Calculated properties

Compound  Space group  Case  Theory  Remark  Calculated energy gap [eV]  expt.
tsumoite (BiTe)  -  biaxially strained by -3% in the (0001) plane  PBE+D3(BJ)  -  0.00  -
LaTi3Si4 (lanthanum titanium silicide)  Pm, monoclinic  biaxially strained by -2.4% in the (010) plane  r²SCAN  -  0.00  -
Zn2Cd2SSe3  Pm, monoclinic  -  HSE06@PBE  -  1.82  -
CsTlI3  Pm-3m  -  LDA  -  0.00  -
InAlN2 (indium aluminum nitride)  P3m1, trigonal  biaxially strained by -1% in the (10-10) plane  PBEsol  -  0.97  Al0.5In0.5N (alloy, wurtzite, P63mc): optical gap 2.56 eV (film, sputtered on sapphire, degenerate n-type 10^20-10^21 cm-3, Burstein-Moss shifted)
PbO (lead oxide)  -  nanosheet  HSE06  -  3.32  -
KAsSiO  R3m, rhombohedral  -  HSE06@PBE  -  1.30  -
rocksalt CaS  Fm-3m, cubic  -  PBE+SOC  -  2.34  band gap 4.4 eV (indirect)
CdHg3Te4 (cadmium mercury telluride)  P-43m, cubic  -  AM05  -  0.00  -
α-quartz SiO2  -  +2.4% (0001) biaxial strain, out-of-plane dimension fixed  revPBE  -  5.87  unstrained SiO2 (quartz, P3121): band gap 9.0 eV (approximate)
Na6Se2O8FCl  Fm-3m  -  PBE+D4  -  3.80  -
CePd2Si2 (cerium palladium silicide)  I4/mmm, tetragonal  biaxially strained by -2.4% in the (001) plane  PW91  -  0.00  unstrained CePd2Si2 (I4/mmm): band gap 0 eV (a metal, no gap)
InAl3N4 (indium aluminum nitride)  P3m1, trigonal  -3.6% uniaxial deformation along [0001]  revPBE  -  1.89  -
Pb2AlNbO6  Pmm2  -1.5% biaxial strain in the (001) plane  LDA  -  1.62  -
Ge4SSe3  Pm, monoclinic  -  rev-vdW-DF2  -  0.78  GeS0.25Se0.75 (alloy, Pnma): band gap 1.27 eV (nanostructure, diffuse reflectance)
Rb2YAuCl6 (rubidium yttrium gold chloride)  Fm-3m, cubic  -  PBEsol  -  1.93  -
zincblende TiC  -  -  PBE  -  0.42  -
Ge3Si3N8  R-3m, rhombohedral  -  revPBE  -  1.67  -
LaScO3 (lanthanum scandium oxide)  P3m1, trigonal  keeping the LaLuO3 lattice  HSEsol  -  4.93  unstrained LaScO3 (Pnma): band gap 6.0 eV (onset of optical conductivity)
TiSr2N2Br2  I4/mmm, tetragonal  uniaxially strained by +1.6% along [001], zero transverse strain  PBEsol  doubtful: the gap is so narrow that the bands may be crossed or inverted  0.14  -
Mg3MnO4 (magnesium manganese oxide)  C2/m, monoclinic  -  HSE06  -  3.92  -
HgCdSTe  P3m1, trigonal  -  HSE06  -  0.39  -
SnSSe  -  nanosheet  HSE06@PBE  -  1.66  -
HfSiC2  P3m1  +3% biaxial strain in the (0001) plane, other dimensions held  PBE  -  0.82  -
BiSbSTe2  R3m  -  LDA  -  0.29  -
MnFe2CoB2  Cmm2  -  PBE  -  0.00  -
IrCuAl3 intermetallic  P3m1, trigonal  keeping the CoCuAl3 lattice  SCAN  -  0.00  -
Cu3Ag3Sn2 intermetallic  P4mm, tetragonal  under 10 GPa pressure  r2SCAN+D3(BJ)  -  0.00  -
TiSn3Se8 (titanium tin selenide)  P2/m, monoclinic  biaxially strained by +2.25% in the (100) plane  revTPSS  -  0.00  -
cubic BaZrO3  Pm-3m  -0.8% uniaxial strain along [111]  GW (G₀W₀@PBE)  -  4.61  unstrained BaZrO3 (cubic perovskite, Pm-3m): band gap 5.3 eV
In6Se5S  -  nanosheet, uniaxial strain of +2% parallel to the shortest primitive vector  PBE+D4  -  1.41  -
CsCdF2I  Pmmm  +0.5% biaxial strain in the (001) plane  PBEsol  -  2.04  -